First-principles data

With PBE, we obtain for beta-MnNi (remark: not the ground state) a calculated band gap Eg of 0.00 eV. Experimentally, MnNi (L1_0, P4/mmm) has a band gap of 0 eV (a metal, no gap).
Calculations on rhombohedral BiAlO₃ (R3m, No. 160) with HSE06@PBE yield a calculated band gap Eg of 4.02 eV.
Calculations on cubic LiMgAuSn (F4̄3m, No. 216) with vdW-DF-cx yield a calculated band gap Eg of 0.00 eV.
With LDA, we obtain for SnPBr (P3m1) (at 0.5 GPa) a calculated band gap Eg of 0.45 eV.
Calculations on Sc7InN8 (R-3m) (+3.38% shear strain between [0001] and [1-100]) with revPBE yield a calculated band gap Eg of 0.22 eV.
With HSE06@PBE, we obtain for AlB2P2As (Imm2) (-3% uniaxial strain along [010], other dimensions held) a calculated band gap Eg of 1.03 eV.
Calculations on trigonal RhAuSn₂ (P3̄m1, No. 164) with PBEsol yield a calculated band gap Eg of 0.00 eV.
With rev-vdW-DF2, we obtain for monoclinic NaLiC₂ (C2/c, No. 15) (+1.5% biaxial strain parallel to (001), zero out-of-plane strain) a calculated band gap Eg of 3.58 eV.
With GW (G0W0 from PBE), we obtain for Ge2SSe (P21/m) (+1.2% biaxial strain in the (001) plane) a calculated band gap Eg of 1.47 eV. Experimentally, unstrained Ge2SSe (alloy, Pnma) has a band gap of 1.28 eV (optical absorption).
Calculations on tetragonal Cs₂Rb₂Cl₃Br (P4mm, No. 99) with PBE+D4 yield a calculated band gap Eg of 4.62 eV.
Calculations on KH2PO3S (Cm) (-0.5% biaxial strain in the (010) plane) with optB88-vdW yield a calculated band gap Eg of 4.60 eV.
With PBE, we obtain for rhombohedral InGaZnO₄ (IGZO) (R3m, No. 160) (+1.5% axial strain in the [11̄00] direction) a calculated band gap Eg of 1.05 eV. As measured, unstrained InGaZnO4 (R-3m) has a band gap of 3.27 eV (powder, optical gap).
With LDA, we obtain for corundum-type titanium(III) oxide (R3̄c, No. 167) (-0.5% biaxial strain parallel to (101̄0)) a calculated band gap Eg of 0.00 eV. Measurements on unstrained Ti2O3 (R-3c) find a band gap of 0.1 eV.
With GW (G0W0 from PBE), we obtain for hexagonal MoSSe (P6̄m2, No. 187) (pressure: 3 GPa) a calculated band gap Eg of 0.87 eV. In the lab, MoSSe (P3m1) shows an optical gap of 1.78 eV (film, 1 layer, 0 K, photoluminescence of the neutral exciton).
With LDA, we obtain for trigonal SnBiF (P3m1, No. 156) a calculated band gap Eg of 0.00 eV.
With HSE06@PBE, we obtain for monoclinic Si₂CO₆ (C2, No. 5) (-2% axial strain in the [010] direction) a calculated band gap Eg of 8.14 eV.
With SCAN, we obtain for zincblende titanium carbide (F4̄3m, No. 216) a calculated band gap Eg of 0.68 eV.
With LDA, we obtain for orthorhombic Pb₃In₅ (C222, No. 21) a calculated band gap Eg of 0.00 eV.
With vdW-DF-cx, we obtain for Au2PbP2 (Cmcm) (+1.5% biaxial strain in the (001) plane) a calculated band gap Eg of 0.00 eV.
With B3LYP, we obtain for tetragonal In₂PAs (P4̄m2, No. 115) (+0.75% axial strain in the [001] direction) a calculated band gap Eg of 1.07 eV.
With rev-vdW-DF2, we obtain for hexagonal BAs (boron arsenide) (P6̄m2, No. 187) a calculated band gap Eg of 0.54 eV. In the lab, BAs (cubic (zinc blende), F-43m) shows a band gap of 1.82 eV (single crystal, 300 K, UV-visible absorption).
With PBE, we obtain for Pb4S3Se (R-3m) (+1.5% shear strain between [1-100] and [0001]) a calculated band gap Eg of 0.43 eV.
With HSE06@PBE, we obtain for CdI2-type hafnium disulfide (-1% axial strain in the [11̄00] direction) a calculated band gap Eg of 1.71 eV. Measurements on unstrained HfS2 (1T layered, P-3m1) find a band gap of 2.0 eV.
With HSEsol, we obtain for Sn7Ge3Pb2 (P3m1) a calculated band gap Eg of 0.00 eV.
Calculations on β-NaS (P63/mmc) (at 2 GPa) with PBEsol yield a calculated band gap Eg of 1.18 eV.
With LDA, we obtain for rhombohedral RuCu₄ (R3̄m, No. 166) (lattice fixed to that of NiCu₄) a calculated band gap Eg of 0.00 eV.
Calculations on trigonal Sc₃C₂I (P3̄m1, No. 164) with PW91 yield a calculated band gap Eg of 0.31 eV.
With r2SCAN, we obtain for zincblende tin carbide (F4̄3m, No. 216) a calculated band gap Eg of 0.98 eV.
With LDA, we obtain for trigonal Sc₂InN₃ (P3̄m1, No. 164) (-1% axial strain in the [0001] direction) a calculated band gap Eg of 0.98 eV.
With PBE+D3, we obtain for 6H-silicon carbide a calculated band gap Eg of 2.02 eV. As measured, it has a band gap of 3.03 eV (6H).
With PBE, we obtain for monoclinic RuIr₂Co (C2/m, No. 12) (+0.8% biaxial strain parallel to (001)) a calculated band gap Eg of 0.00 eV.
Calculations on an atomically thin sheet of Mo₂TaS₅Se with PBE yield a calculated band gap Eg of 0.00 eV.